DFT results

| Crystal | Space group | Case | Theory | Remark | Result | experiment |
|---|---|---|---|---|---|---|
| AgCrTiS4 | P2 | vanadium dopant on a Ti site (site 2 of 2), 1-in-4 replacement | GGA-PBEsol | - | total magnetic moment per cell 10.99 μB; maximum spin magnetic moment on a single atom 2.508 μB | - |
| PdAuSnSb | P3m1 | - | OFR2 | - | computed E_gap 0.00 eV | - |
| Y2ScCu3 | P4/mmm | - | GGA-PBEsol | - | heat of formation -0.23 eV per atom | - |
| MgVO3 | Cmcm | Mo dopant on a Mg site (Mo_{Mg}), 25% Mo doping | r²SCAN | - | total magnetic moment per cell 6 μB; maximum spin magnetic moment on a single atom 2.078 μB | - |
| SnPbSi6C4Ge4 | Amm2 | - | HSE06 | - | computed E_gap 0.00 eV | - |
| Mn4AuSiC2 | P-6m2 | - | r2SCAN+rVV10 | - | average DOS within approximately ±0.4 eV of the Fermi level 0.419 states/eV per atom; near-EF spin polarization -39.12 %; maximum spin magnetic moment on a single atom 2.648 μB | - |
| TiNbO4 | Cm | neutral vacant O site (Va_{O}) (site 8 of 9), 36-site supercell | r²SCAN | - | average DOS within approximately ±0.4 eV of the Fermi level 0.328 states/eV per atom | - |
| Ti4Pt2SiGe3 | Amm2 | - | rev-vdW-DF2 | doubtful: it includes the strain energy of another functional's geometry | E_mix (ref. Ti2PtSi2 and Ti2PtGe2, both P4/mbm) 1.587 meV per atom | - |
| La3Co2Ga3 | C2/m | (010)-oriented surface, film thickness 4.4 Å | GGA-PBEsol | - | workfunction 2.79 eV | - |
| Pt3Ni5GeSi3 | Pm | neutral vacant Pt site (Va_{Pt}) (14-fold site), 24-site supercell | GGA-PBEsol | - | average DOS within approximately ±0.4 eV of the Fermi level 0.313 states/eV per atom | - |
| Ta4Al2CN | P-3m1 | (11-20)-oriented surface, film thickness 7.5 Å | r2SCAN+SOC | - | average DOS within approximately ±0.2 eV of the Fermi level 0.538 states/eV per atom | - |
| KTlCu2Cl4 | I222 | (010)-oriented surface, film thickness 7.4 Å | HSE06 | doubtful: the cells may differ in a second way, such as a distortion that only some of them made, so their differences needn't come from the stated change | computed min. direct gap 4.074 eV | - |
| PbFCl-type CeOCl | P4/nmm | (100) surface, 4.0 Å film | GGA-PBEsol | doubtful | average DOS within approximately ±0.2 eV of the Fermi level 3.375 states/eV per atom | - |
| AcHO2 | P21/m | - | LDA | - | mean electronic dielectric constant ε∞ 3.692; zero-frequency electronic refractive index (directional average) 1.921 | - |
| HfNb17C15 | Cm | - | HSE12 | - | average DOS within approximately ±0.4 eV of the Fermi level 0.256 states/eV per atom | - |
| Nb2Ru | Fmmm | - | r2SCAN+D3(BJ)-ATM+SOC | doubtful: the average over energy may be far from the value at the Fermi level itself, and can even change the other way | average DOS within approximately ±0.4 eV of the Fermi level 0.833 states/eV per atom | - |
| Pb5SSe2Te2 | I4mm | - | HSE06 | - | volume 31.5 Å^3/atom | - |
| Cu3Au-type TiPt3 | - | Ru dopant on a Ti site (Ru_{Ti}), 1-in-8 replacement | LDA | - | near-EF spin polarization -8.63 %; total magnetic moment per cell 3.384 μB; maximum spin magnetic moment on a single atom 1.797 μB | - |
| MgSc3In2 | P4/mmm | - | GGA-PBEsol | - | B0 66 GPa | - |
| Ba4GeP | Fddd | Sb dopant on a Ge site (Sb_{Ge}), 1-in-4 replacement | HSE06 | doubtful: it includes the strain energy of another functional's geometry | energy of substitution -1.39 eV | - |
| Bi4MoWO12 | Cm | - | r²SCAN | - | average nearest-neighbor distance around W (CN = 6) 1.935 Å; average nearest-neighbor distance around Mo (CN = 6) 1.938 Å | - |
| NbTeS | P2/m | - | HSE06+D3(BJ) | - | computed E_gap 0.00 eV | - |
| Sr2Ca2FePtO8 | Amm2 | - | r²SCAN | - | average nearest-neighbor distance around Ca (CN = 9) 2.634 Å | - |
| In2Al3P2As3 | Cm | neutral Al vacancy (next to 2 As and 2 P), 30-atom cell, from the pure elements | HSE06 | doubtful: it includes the strain energy of another functional's geometry | ΔEf 5.47 eV | - |
| Y2Pt2Pd4B | I4/mmm | - | MACE-MPA-0 (machine-learned potential) | doubtful: the cell is unstable against strain in DFT | VRH shear modulus G 47.97 GPa; isotropic Young's modulus in the Voigt–Reuss–Hill (VRH) scheme 130.9 GPa; C11 226.8 GPa; C12 136.0 GPa; C13 122.5 GPa; C33 230.9 GPa | - |
| LaInO3 | P21/m | (010)-oriented surface, film thickness 8.2 Å | r²SCAN | - | surface formation energy 0.96 J m⁻² | - |
| Sr2Pb2SiGe | Pmn21 | - | GGA-PBEsol | - | average DOS within approximately ±0.4 eV of the Fermi level 0.546 states/eV per atom; E_mix (ref. SrPbSi and SrPbGe, both Pnma) 0.467 meV per atom | - |
| WMo2S5Te | Cm | 2D form, 2L | GGA-PBEsol | doubtful | E_vac − E_CBM 3.71 eV | - |
| wolframite-type MgMoO4 | P2/c | vanadium dopant on a Mo site, 1-in-4 replacement | GGA-PBEsol | - | total magnetic moment per cell 1 μB; maximum spin magnetic moment on a single atom 0.183 μB | - |
| Ta2SnO6 | C2/c | - | PBEsol0+SOC | - | volume 12.6 Å^3/atom | Ta2SnO6 (Cc): volume 12.85 Å³/atom (diffraction) |
| BiSbS3 | C2/m | - | rev-vdW-DF2 | - | heat of formation -0.39 eV per atom | - |
| NpIr2Si2 | P4/nmm | (100) surface, 8.2 Å film | GGA-PBEsol | not the ground state | surface formation energy 1.99 J m⁻² | - |